DFT results

[r²SCAN] RbKBa5MgFe4W2O19 (P63mc): net moment = 0.00 μB per atom
[r2SCAN+rVV10] CoO2H (Pmn21): volume = 6.8 Å³ per atom [experiment: CoO2H (P63/mmc): volume 7.77 Å³/atom (diffraction)]
[r2SCAN+rVV10] ZrBi2O5 (P42/n): volume = 15.6 Å³ per atom
[HSE06 with spin-orbit coupling] Bi4O7 (P-1): theoretical band gap = 2.14 eV [experiment: band gap 1.89 eV (optical gap quoted from earlier work)]
[r2SCAN+rVV10] SnPb3Cs6Te (P63mc): net moment = 0.00 μB per atom
[r²SCAN] La2CoZn4 (P4/nmm): density = 7.27 g/cm³, energy above competing phases = 119 meV/atom, cohesive energy = 2.86 eV/atom, states at Fermi level = 0.44 per eV per atom
[r2SCAN+rVV10] GdBrF (P63mc): bulk modulus = 50 GPa
[r²SCAN] (201) BePt surface (P213): surface energy = 1.89 J/m²